Formula & Space group & Case & measured & Functional & Remark & Result \\
\hline
tetragonal SrLaFe2O6 & P4/mmm, #123 & uniaxial strain ε = +2% along [001] & - & DFT-PBEsol & - & density of states within about 0.2 eV of the Fermi level 0.305 states/eV per atom; spin polarisation near the Fermi level -45.55 %; largest spin moment on one atom 2.688 μB; energy relative to the unstrained cell 3.135 meV/atom; uniaxial stress, positive in tension 4.729 GPa \\
rhombohedral HfSiO4 & R-3m, #166 & (0001)-plane biaxial strain: +1.5%, cell clamped out of plane & unstrained HfSiO4 (amorphous): band gap 6.0 eV & HSE06@PBE & - & computed band gap 6.3 eV \\
rhombohedral Zn2GaIn3O8 & R-3m, #166 & biaxially strained by +1.2% in the (0001) plane & - & HSE06@PBE & - & computed band gap 2.9 eV \\
Sr2RuSnO6 & I4/m & +1.6% biaxial strain in the (001) plane & - & DFT-PBE & - & net magnetic moment 0.2 μB/atom \\
IrSi & P213 & -0.5% uniaxial strain along [001] & unstrained IrSi (Pnma): volume 13.99 Å³/atom (diffraction) & DFT-PBEsol & - & volume 13 Å³/atom \\
monoclinic Au4N3Cl3 & C2, #5 & - & - & PET-MAD-S 1.6 (machine-learned potential) & - & lowest optical phonon at the zone centre (negative if imaginary) -118.5 cm⁻¹ \\
tetragonal Ba2ZrSnO6 & P4/mmm, #123 & P4/mmm ordered phase, 67% dissimilar pairs & - & PET-OMat-S (machine-learned potential) & - & volume 15 Å³/atom \\
trigonal ScBN2 & P-3m1, #164 & constrained to the AlBN2 lattice & - & r²SCAN+rVV10 & doubtful & density of states within about 0.2 eV of the Fermi level 0.488 states/eV per atom \\
orthorhombic CaMgF4 & Cmmm, #65 & uniaxial strain ε = +1.2% along [100] & - & DFT-PBE & - & static dielectric constant 6 \\
tetragonal Ca2InTaO6 & I4/m, #87 & constrained to the Sr2InTaO6 lattice & - & LAK & - & mean electron effective mass 0.41 m_e \\
monoclinic WV3Si2Ge2 & Pm, #6 & sheared by +4.5% between the [010] and [100] axes & - & DFT-PBEsol & - & density of states within about 0.2 eV of the Fermi level 0.645 states/eV per atom; energy relative to the unstrained cell 0.527 meV/atom; shear stress 0.353 GPa \\
rhombohedral La2PbSnO6 & R-3, #148 & (0001)-plane biaxial strain: +2%, cell clamped out of plane & - & DFT-PBEsol & - & energy relative to the unstrained cell 10.73 meV/atom; mean in-plane stress, positive in tension 5.495 GPa \\
Sr3Zr2TiO9 & Cmmm & - & - & SevenNet-0 (machine-learned potential) & - & formation energy -3.2 eV/atom \\
monoclinic Al3GaO6 & Cm, #8 & - & - & PBE+D3(BJ) & - & mean electron effective mass 0.37 m_e \\
monoclinic Ge3SSeTe & Cm, #8 & - & - & PET-MAD-S 1.6 (machine-learned potential) & - & lowest optical phonon at the zone centre (negative if imaginary) 68.60 cm⁻¹ \\
NaNi2F6 & P42nm & - & - & DFT-r2SCAN & - & largest spin moment on one atom 2.140 μB \\
hexagonal HfMoCN & P-6, #174 & - & - & PW91 & - & volume 12 Å³/atom \\
Cs5RbI6 & P2/m & - & - & WC & - & volume 45 Å³/atom \\
tetragonal KLaZr2O6 & I-42m, #121 & biaxially strained by -1.2% in the (001) plane & - & r²SCAN+rVV10 & - & mean electron effective mass 1.38 m_e \\
wurtzite BeTe & P6_3mc, #186 & - & - & DFT-PBEsol & - & elastic constant C33 138.4 GPa; elastic constant C44 33.27 GPa \\
hexagonal KCdCO3F & P-6m2, #187 & - & optical gap 5.11 eV (powder, diffuse reflectance) & DFT-HSE06 & - & computed smallest direct gap 3.555 eV \\
AgInMn2O6 & C2/c & - & - & PBE+U & - & largest spin moment on one atom 3.810 μB \\
SnSi3C2Ge2 & Cmm2 & - & - & SCAN & - & density of states within about 0.2 eV of the Fermi level 0.195 states/eV per atom \\
hexagonal MoPdGe & P-62m, #189 & biaxially strained by -1.5% in the (10-10) plane & - & DFT-PBE & - & lattice constant c 3.874 Å; density 9.980 g/cm³; mean distance to the nearest neighbour 2.501 Å; shortest distance from Ge to its first shell of neighbours 2.406 Å; longest distance from Ge to its first shell of neighbours 2.666 Å; strain normal to the (10-10) plane 1.690 % \\